Calculated properties

Task: estimate the MACE-MPA-0 (machine-learned potential) result for Fe6PtAu in P4/mmm, no. 123.
Answer: formation energy 0.03 eV per atom

Task: estimate the DFT-PBE result for ordered In0.5Ga0.5N in R3m, no. 160 (remark: without LO-TO splitting).
Answer: top zone-centre optical mode 621 cm^-1

Task: estimate the DFT-PBE result for Ag2Cu3NiSn2 in Pm, no. 6.
Answer: smallest first-neighbour distance of copper 2.589 angstrom and first-shell Cu bond distance (max.) 3.280 angstrom

Q: What does PET-OMat-S (machine-learned potential) give for Fe5Co3PtNi in Amm2 (-1% biaxial strain in the (001) plane)?
A: The V/N is 11.8 Å³ per atom.

Task: estimate the DFT-PBE result for w-BN (+1.5% biaxial strain parallel to (0001), zero out-of-plane strain).
Answer: min. optical phonon freq. at Γ (imag. as negative) 469.9 cm^-1

Task: estimate the DFT-PBE result for Mg2LuLaFe2 in Pnma, no. 62.
Answer: lattice parameter a 7.483 angstrom, lattice constant b 4.005 angstrom and cell parameter along the c axis 17.14 angstrom

Q: What does DFT-r2SCAN give for PbBi2TiO6 in R3?
A: The calculated minimum vertical band gap is 2.556 eV.

Task: estimate the HSE06@PBE result for an atomically thin sheet of Mg2SnBr6 (in-plane ε_xx = ε_yy = -1.5%).
Answer: calculated band gap E_g 3.65 eV

Task: estimate the DFT (LDA) result for Ba3ZrTi2O9 in Amm2, no. 38 ((001)-plane biaxial strain: +2%).
Answer: electron effective mass m* 0.98 mₑ

Task: estimate the DFT-PBEsol result for wurtzite ZnTe in P6_3mc, no. 186.
Answer: polycrystalline shear modulus in the Voigt-Reuss-Hill approximation 23.97 GPa, Hill-averaged Young's modulus 62.11 GPa, elastic modulus C11 85.07 GPa, elastic modulus C12 37.54 GPa and elastic modulus C13 27.45 GPa
Experimentally, ZnTe (F-43m) has a shear modulus of 23.4 GPa and a Young's modulus of 61.1 GPa.

Task: estimate the DFT-PBE result for an atomically thin sheet of Pt3Ge5S3Se5.
Answer: density of states within about 0.2 eV of the Fermi energy 0.379 states/eV per atom

Task: estimate the optB88-vdW result for WSTe in P-6m2, no. 187 (under 6 GPa).
Answer: V/N 20.4 Å³ per atom

Q: What does DFT (LDA) give for Zr3S4 in Cmmm, no. 65 ((100)-plane biaxial strain: +3%)?
A: The density of states within about 0.2 eV of the Fermi energy is 0.463 states/eV per atom and the mean in-plane stress σ_∥ (positive = tensile) is 5.361 GPa.

Q: What does HSE06@PBE give for an atomically thin sheet of MoSe2 (in-plane ε_xx = ε_yy = +1%)?
A: The calculated minimum vertical band gap is 1.781 eV.

Q: What does DFT-PBEsol give for ordered Hf0.2Zr0.8O2 in I4/mmm, no. 139 (-2.25% biaxial strain parallel to (001), zero out-of-plane strain)?
A: The electron effective mass m* is 0.69 mₑ.

Q: What does DFT-PBEsol give for ordered Ge1.5Si0.5C in P3m1, no. 156?
A: The formation energy is 1.27 eV per atom.